{"formula": "NaAg3TiSe4", "sg": "P-43m", "xc": "DFT-r2SCAN", "a [Å]": 6.240, "mass density [g/cc]": 4.855, "avg. NN distance r_NN [Å]": 2.565}
{"formula": "pyrite platinum pernitride", "experiment": "a = 4.804 Å (synchrotron X-ray diffraction)", "xc": "DFT-HSE06", "a [Å]": 4.783, "mass density [g/cc]": 13.54, "avg. NN distance r_NN [Å]": 1.632, "average N nearest-neighbor distance [Å]": 1.414}